How well do first-principles methods describe β-InSe (P63/mmc)?

### Lattice constant a
| source | value | notes |
|---|---|---|
| r2SCAN+D3(BJ) | 4.021 Å | calculated |
| HSE06+D3 | 4.027 Å | calculated |
| rev-vdW-DF2 | 4.049 Å | calculated |
| PBE+D3(BJ) | 4.031 Å | calculated |
| r2SCAN+rVV10 | 4.016 Å | calculated |
| expt. | 4 Å | powder, X-ray diffraction |

### Lattice constant c
| source | value | notes |
|---|---|---|
| rev-vdW-DF2 | 17.01 Å | calculated |
| r2SCAN+rVV10 | 16.95 Å | calculated |
| r2SCAN+D3(BJ) | 16.96 Å | calculated |
| HSE06+D3 | 17.24 Å | calculated |
| PBE+D3(BJ) | 16.76 Å | calculated |
| expt. | 16.62 Å | powder, X-ray diffraction |
| expt. | 16.66 Å | beta polytype, hexagonal, single crystal, X-ray diffraction |
| expt. | 16.64 Å | - |

### Density
| source | value | notes |
|---|---|---|
| DFT-LDA | 5.74 g/cm³ | calculated |
| rev-vdW-DF2 | 5.36 g/cm³ | calculated |
| optB86b-vdW | 5.38 g/cm³ | calculated |
| r2SCAN+D3(BJ) | 5.421 g/cm³ | calculated |
| r2SCAN meta-GGA | 5.21 g/cm³ | calculated |
| PBE+D3(BJ) | 5.453 g/cm³ | calculated |
| r2SCAN+rVV10 | 5.44 g/cm³ | calculated |
| HSE06+D3 | 5.326 g/cm³ | calculated |
| vdW-DF3-opt2 | 5.41 g/cm³ | calculated |
| expt. | 5.55 g/cm³ | hexagonal |

### Band gap
| source | value | notes |
|---|---|---|
| HSE06@PBE | 0.98 eV | calculated |
| GW (G₀W₀@HSE06) | 1.55 eV | calculated |
| DFT (PBEsol) | 0.27 eV | calculated |
| evGW@r2SCAN | 1.53 eV | calculated |
| PBE0 | 1.69 eV | calculated |
| evGW0@PBEsol | 1.27 eV | calculated |
| revPBE+D3(BJ) | 0.43 eV | calculated |
| rSCAN | 0.83 eV | calculated |
| HSE06 hybrid DFT | 1.09 eV | calculated |
| TASK | 1.54 eV | calculated |
| DFT-LDA | 0.22 eV | calculated |
| GW (G₀W₀@PBE) | 1.10 eV | calculated |
| PBE+D3 | 0.28 eV | calculated |
| GW (G₀W₀@PBEsol) | 0.92 eV | calculated |
| expt. | 1.27 eV | 300 K, optical absorption |
| expt. | 1.34 eV | as the energy of the lowest free exciton, at 17 K, by optical absorption, on a single crystal |

### Highest zone-center phonon (calculated without LO-TO splitting)
| source | value | notes |
|---|---|---|
| optB88-vdW | 215.4 cm⁻¹ | calculated |
| PBEsol+D3(BJ) | 237.4 cm⁻¹ | calculated |
| PET-OMat-S+D3(BJ) (machine-learned potential) | 221.3 cm⁻¹ | calculated |
| PET-OMAD-S+D3(BJ) (machine-learned potential) | 229.8 cm⁻¹ | calculated |
| MACE-MPA-0+D3(BJ) (machine-learned potential) | 222.2 cm⁻¹ | calculated |
| rVV10 | 211.3 cm⁻¹ | calculated |
| r2SCAN+D4 | 227.4 cm⁻¹ | calculated |
| PBE+D4 | 226.4 cm⁻¹ | calculated |
| r2SCAN+D3(BJ) | 228.4 cm⁻¹ | calculated |
| revPBE+D3(BJ) | 231.2 cm⁻¹ | calculated |
| rev-vdW-DF2 | 218.9 cm⁻¹ | calculated |
| DFT-LDA | 230.7 cm⁻¹ | calculated |
| PBEsol+D3 | 231.4 cm⁻¹ | calculated |
| vdW-DF-cx | 228.4 cm⁻¹ | calculated |
| expt. | 226.7 cm⁻¹ | single crystal, Raman |
| expt. | 227 cm⁻¹ | micro-Raman at room temperature |

### Electronic dielectric constant
| source | value | notes |
|---|---|---|
| r2SCAN+rVV10 with independent particles and r2SCAN+rVV10's gap | 8.01 | calculated |
| r2SCAN meta-GGA | 7.08 | calculated |
| r2SCAN+rVV10 shifted to the HSE06 gap | 7.48 | calculated |
| r2SCAN and r2SCAN+rVV10 | 7.08 | calculated |
| HSE06 hybrid DFT | 6.85 | calculated |
| r2SCAN+rVV10 and r2SCAN | 7.08 | calculated |
| expt. | 6.7 | β, in the basal plane, 298 K, Lorentz oscillator reflectance fit |